{"compound": "gallium(II) sulfide", "space_group": "R3m", "method": "HSE06+D3(BJ)", "computed energy band gap [eV]": 2.3, "lab value": "GaS (3-layer polytype, R3m): band gap 2.53 eV (nanostructure, optical)"}
{"compound": "Cd6PbTe7", "space_group": "R3m", "method": "HSE06 hybrid DFT", "computed energy band gap [eV]": 1.6}
{"compound": "NaPt2Se3", "space_group": "R-3m", "method": "DFT (PBEsol)", "computed energy band gap [eV]": 0.6}
{"compound": "Ga2AlP2As", "space_group": "Imm2", "system": "biaxial ε_∥ = +3%, (010) plane", "method": "HSE06 hybrid DFT", "computed energy band gap [eV]": 2.0}
{"compound": "Ti2BN", "space_group": "Cmcm", "system": "strained +2.25% in shear between [100] and [010]", "method": "BLYP", "computed energy band gap [eV]": 0.0}
{"compound": "Be4SiGe", "space_group": "R-3m", "method": "r2SCAN meta-GGA", "computed energy band gap [eV]": 0.0}
{"compound": "CoPt8", "space_group": "I4/mmm", "system": "+1.5% biaxial strain in the (001) plane", "method": "HSE06 hybrid DFT", "computed energy band gap [eV]": 0.0}
{"compound": "Sr2PbSe3", "space_group": "P-3m1", "method": "HSE12s", "computed energy band gap [eV]": 2.4}